[GGA-PBEsol] AsTaO4 (space group Cmmm), cell parameters taken from SbTaO4 (remark: without LO-TO splitting): highest Γ-point phonon frequency = 652 1/cm
[SevenNet-l3i5+D3(BJ) (machine-learned potential)] wurtzite AlAs (space group P63mc), -3% biaxial strain in the (10-10) plane, other dimensions held (remark: without LO-TO splitting): highest Γ-point phonon frequency = 388 1/cm; vs experiment: unstrained AlAs (zinc blende, F-43m): highest zone-centre phonon 363 cm⁻¹ (Raman)
[GGA-PBE] calcium cadmium fluoride (CaCdF4) (space group R-3m) (remark: without LO-TO splitting): highest Γ-point phonon frequency = 323 1/cm
[SevenNet-l3i5 (machine-learned potential)] Pt2Bi (space group P4/nmm) (remark: doubtful: it relaxed to a cell whose proportions differ from the given one's by over 8%; without LO-TO splitting): highest Γ-point phonon frequency = 124 1/cm